{"compound": "Zn4C", "space_group": "Pm-3m", "method": "hybrid DFT (HSE06)", "calculated band gap [eV]": 0.00}
{"compound": "WTi3O8", "space_group": "Immm", "method": "DFT (r2SCAN)", "atomic volume [Å³/atom]": 10.7}
{"compound": "anatase (titanium dioxide)", "system": "-1% biaxial strain in the (001) plane", "method": "DFT (PBEsol)", "atomic volume [Å³/atom]": 11.3, "expt.": "unstrained TiO2 (I41/amd): volume 11.36 Å³/atom (diffraction)"}
{"compound": "Pt3Mn4", "space_group": "R3", "system": "at 5 GPa", "method": "hybrid DFT (HSE06)", "remark": "not the ground state", "magnetic moment [μB per atom]": 2.55}
{"compound": "phi-AgIn2", "space_group": "I4/mcm", "method": "PBEsol+D3(BJ)", "DOS within ~0.2 eV of EF [states/eV per atom]": 0.402}
{"compound": "Ta2O5", "space_group": "Cmmm", "method": "hybrid DFT (HSE06)", "calculated band gap [eV]": 3.57, "expt.": "Ta2O5 (phase not stated): band gap 4.2 eV (300 K)"}
{"compound": "zinc metasilicate (ZnSiO3)", "space_group": "R3c", "method": "DFT (PBEsol)", "atomic volume [Å³/atom]": 8.4, "expt.": "ZnSiO3 (C2/c): volume 11.05 Å³/atom (diffraction)"}
{"compound": "La6CoSn2", "space_group": "P-62m", "system": "+0.75% biaxial strain in the (0001) plane", "method": "r2SCAN+rVV10", "atomic volume [Å³/atom]": 30.5}
{"compound": "vanadium monoselenide (VSe)", "space_group": "Cmcm", "system": "+1.5% uniaxial strain along [010]", "method": "hybrid DFT (HSE06)", "largest on-site spin moment [μ_B]": 2.513}
{"compound": "W4BC", "space_group": "P2/c", "system": "+0.75% biaxial strain in the (100) plane", "method": "DFT (r2SCAN)", "DOS within ~0.4 eV of EF [states/eV per atom]": 0.420, "strain energy Es [meV/atom]": 2.205, "average in-plane stress (tensile positive) [GPa]": 3.796}
{"compound": "Pd2AgGe", "space_group": "P4/mmm", "method": "MACE-MPA-0 (machine-learned potential)", "Hill shear modulus [GPa]": 28.69, "Hill-averaged Young's modulus [GPa]": 79.88, "C11 [GPa]": 165.3, "C12 [GPa]": 81.34, "C13 [GPa]": 120.4, "C33 [GPa]": 140.4}
{"compound": "CIN", "space_group": "Pmmn", "system": "at 1.5 GPa", "method": "PET-OMat-S+D3(BJ) (machine-learned potential)", "remark": "doubtful: it relaxed to a cell whose proportions differ from the given one's by over 8%", "lowest optical-branch frequency at the BZ center (negative for an imaginary mode) [cm^-1]": 65.54}
{"compound": "Ba2BiTaO6", "space_group": "R-3", "system": "at 6 GPa", "method": "DFT (r2SCAN)", "atomic volume [Å³/atom]": 15.2}
{"compound": "Pd4NiCuSn2", "space_group": "Pmmm", "system": "+3% shear strain between [010] and [001]", "method": "hybrid DFT (HSE06)", "calculated band gap [eV]": 0.00}
{"compound": "CsTiSe2", "space_group": "C2/c", "method": "hybrid DFT (HSE06)", "calculated band gap [eV]": 1.90}
{"compound": "MnCo3Ga2", "space_group": "P-3m1", "system": "at 6 GPa", "method": "MACE-MPA-0 (machine-learned potential)", "atomic volume [Å³/atom]": 11.5}